La₂Hf₂O₅Se₂ (I4/mmm, #139) was studied in r2SCAN+D3(BJ) (remark: without LO-TO splitting), where its top zone-centre optical mode equals 870 1/cm.
Within DFT (r2SCAN), 4H-SiC (P63mc) (-1% biaxial strain in the (11-20) plane) (remark: without LO-TO splitting) is found to have a top zone-centre optical mode of 949 1/cm. In the lab, unstrained SiC (3-layer polytype, F-43m) shows a highest zone-centre phonon of 795 cm⁻¹ (Raman).